| compound | symmetry | case | method | remark | result | experimental value |
|---|---|---|---|---|---|---|
| Mn₄CaEuP₄ | No. 10 | -0.8% (001) biaxial strain | GGA-PBE | - | cell volume per atom 16.8 Å³/atom | - |
| Na | No. 139 | - | GGA-PBEsol | - | density 1.052 g/cm^3; mean NN distance 3.612 Å; lattice parameter along the a axis 4.178 Å; unit-cell edge length c 4.158 Å; avg. NN distance at the Na site (10 neighbors) 3.721 Å | Na (Im-3m): density = 971 kg/m³, or 0.971 g/cm³ (293 K) |
| Ge₃Hf₃N₈ | No. 166 | - | GGA-PBEsol | - | K0 217 GPa | - |
| Al3PAsSb | P3m1 | - | PET-MAD-S 1.6 (machine-learned potential) | - | Hill-averaged shear modulus GH 35.86 GPa; Hill Young's modulus EH 90.70 GPa; elastic stiffness constant C11 114.5 GPa; elastic stiffness constant C12 39.72 GPa; elastic stiffness constant C13 33.71 GPa; elastic stiffness constant C33 135.1 GPa | - |
| α-SnCsBr₃ | - | +1% biaxial strain parallel to (110), zero out-of-plane strain | r2SCAN meta-GGA | - | mean NN distance 3.177 Å; shortest Cs–X distance (X in the first shell) 4.131 Å; maximum first-shell Cs–neighbour separation r_max 4.172 Å | - |
| GaCo₂Ca₂ | No. 15 | - | GGA-PBE | - | largest on-site spin moment 0.770 μB | - |
| ordered Si₀.₅Sn₀.₅ | No. 216 | - | GFN1-xTB (tight binding) | - | cell volume per atom 27.4 Å³/atom | - |
| Pt | No. 225 | - | SCAN | - | cell volume per atom 14.8 Å³/atom | volume = 15.09 Å³/atom (diffraction) |
| MoHfO₅ | No. 12 | uniaxial [100] strain of -2.4%, laterally clamped | GGA-PBEsol | without LO-TO splitting | highest-frequency Γ mode without LO–TO splitting 971 1/cm | - |
| ordered Cd₀.₅Zn₀.₅S | No. 164 | - | GGA-PBEsol | - | density 5.572 g/cm^3; mean NN distance 2.583 Å; lattice parameter along the a axis 3.680 Å; unit-cell edge length c 6.145 Å; avg. NN distance at the Cd site (4 neighbors) 2.707 Å | - |
| Zn₂Hg₃Se₂Te₃ | No. 160 | uniaxially strained by -1.2% along [11-20] | GGA-PBE | - | calculated energy gap 0.00 eV | - |
| V₃TiO₈ | No. 10 | +0.5% (001) biaxial strain | r2SCAN meta-GGA | - | net magnetic moment μ 0.25 μB/atom | - |
| ordered Cd₀.₅Zn₀.₅Se | No. 156 | - | DFT-LDA | - | conduction-band effective mass 0.06 mₑ | - |
| ZrHfSi₂O₈ | No. 25 | - | GGA-PBEsol | - | formation energy per atom -2.61 eV/atom | - |
| Al₂Zn₂Rb | No. 139 | - | GGA-PBEsol | - | wavenumber of the lowest-lying optical phonon at the Brillouin zone centre (negative if imaginary) 70.28 1/cm | - |
| MnSe | R-3m | -1% biaxial strain in the (11-20) plane | SevenNet-0 (machine-learned potential) | - | Γ-point frequency of the computational cell's topmost phonon branch 194.6 1/cm; energy difference ΔE with respect to the unstrained lattice 1.689 meV atom⁻¹; half-trace of the in-plane stress tensor (compression negative) -1.363 GPa | - |